We ran evGW0@r2SCAN on GaN (uniaxial ε_[11-20] = +2.4%, ε$_{⊥}$ = 0) (remark: doubtful: the result may have an error that comes from the set-up or the analysis) and found that its calculated smallest direct gap is 3.123 eV. In the lab, unstrained GaN (wurtzite, P63mc) shows a band gap of 3.51 eV (2 K).
We ran MACE-MPA-0 (machine-learned potential) on Ag$_{2}$Ni$_{3}$Y [#191] and found that its volume is 16.5 Å³/atom.
When YHf2B6 [P6/mmm] (on the lattice of ScHf2B6) is calculated with HSE06 hybrid DFT, the calculated band gap is 0.00 eV.
When CdNi2Ga [P4/mmm] is calculated with GGA-PBEsol, the density of states within about 0.2 eV of the Fermi level is 0.541 states/eV per atom, the mean Fermi velocity is 5.266 10⁵ m/s, the shear modulus (Hill average) is 50.45 GPa, the Young's modulus (Hill average) is 136.0 GPa, the elastic constant C11 is 183.5 GPa and the elastic constant C12 is 132.2 GPa.
We ran r2SCAN+rVV10 on CrHfMo$_{3}$Zr [#160] (remark: doubtful: the average over energy may be far from the value at the Fermi level itself, and can even change the other way) and found that its density of states within about 0.2 eV of the Fermi level is 0.534 states/eV per atom.
We ran MACE-MPA-0 (machine-learned potential) on Ba2AlNbO6 [Fm-3m] (remark: without LO-TO splitting) and found that its highest zone-center phonon frequency is 731 cm-1.
We ran GGA-PBEsol on FeGaMg [#107] (remark: not the ground state) and found that its formation energy is 0.03 eV/atom.
When Ta2MoN3 [R32] (+1% uniaxial strain along [0001]) is calculated with HSE06 hybrid DFT, the calculated band gap is 0.00 eV.
We ran r2SCAN meta-GGA on β-O$_{3}$Te (-1.5% isotropic strain within the (11-20) plane) and found that its lattice constant a is 4.895 Å, its lattice constant c is 12.88 Å, its density is 6.480 g/cm³, its mean distance to the nearest neighbour is 1.906 Å, its shortest distance from O to its first shell of neighbours is 1.902 Å and its longest distance from O to its first shell of neighbours is 1.915 Å. When unstrained O3Te (R-3c) is measured, a = 4.9, c = 13.02 Å (powder X-ray diffraction) and the density is 5.07 g/cm³.
When Cd$_{3}$MgO$_{4}$ [#215] is calculated with GAM, the volume is 16.1 Å³/atom.
When CaMg$_{3}$ [#139] is calculated with GGA-PBEsol, the density of states within about 0.2 eV of the Fermi level is 0.614 states/eV per atom.
When AuC$_{4}$CuRb$_{2}$ [#47] is calculated with HSE06 hybrid DFT, the calculated smallest direct gap is 3.071 eV.